According to PBE0, Lu4B2O9 [P1] has a computed band gap of 6.89 eV.

At the r2SCAN level, MoFeGa6 [P41212] shows a magnetization M of 0.00 μB per atom.

According to r2SCAN, Rb2KSc(BO3)2 [P-3m1] has a volumetric mass density of 3.68 g/cc and a cohesive energy per atom of 5.61 eV/atom.

According to HSE06, LiInSi2O6 [C2/c] has a cell volume per atom of 11.3 Å³ per atom. As measured, LiInSi2O6 (C2/c) has a volume of 11.19 Å³/atom (diffraction).

At the r2SCAN level, W3MoB2 [Cmmm] (ISPIN = 1) shows a volumetric mass density of 15.13 g/cc, a cohesive energy per atom of 7.27 eV/atom and a density of states at the Fermi energy of 0.57 per eV per atom.

At the PBE level, UN2 [Fm-3m] shows a heat of formation of -1.32 eV/atom.

According to HSEsol, CsLaCdTe3 [Cmcm] has a heat of formation of -1.33 eV/atom.

At the PBE level, alpha-BaAl2Ge2 shows a volumetric mass density of 4.56 g/cc, a decomposition energy ΔE_d (compound minus competing phases) of -82 meV per atom, a cohesive energy per atom of 3.65 eV/atom and a density of states at the Fermi energy of 0.102 per eV per atom.

At the G0W0 from HSE06 level, antifluorite Mg2Sn (start: HSE06) shows a min. E_g^dir (G0W0, HSE06 start) of 2.11 eV and a smallest vertical gap relative to the band gap E_g, both from HSE06-based G₀W₀ of 1.62 eV. Experimentally, it has a smallest direct gap of 1.2 eV.

At the r²SCAN+U level, KNa2Ag2F5 [R-3m] shows a volumetric mass density of 4.62 g/cc.

According to PBE, W2B [I4/mcm] has a cell volume per atom of 12.4 Å³ per atom. When it is measured, the volume is 12.26 Å³/atom (diffraction).

According to r²SCAN+rVV10, Sr2YRuO6 [P21/c] has a computed band gap of 1.09 eV.

At the r²SCAN+U level, Ba3Fe2TeO9 [P63mc] shows a magnetization M of 0.00 μB per atom.

At the r²SCAN+rVV10 level, Cs2AgCuBr5 [P4/mmm] shows a volumetric mass density of 4.66 g/cc, a decomposition energy ΔE_d (compound minus competing phases) of 15 meV per atom, a cohesive energy per atom of 2.97 eV/atom and a density of states at the Fermi energy of 0.14 per eV per atom.

At the HSE06 level, CsNaThF6 [Amm2] shows a computed band gap of 7.16 eV.

At the r²SCAN+rVV10 level, K2Mg(SeO3)2 [R-3m] shows a cell volume per atom of 14.6 Å³ per atom.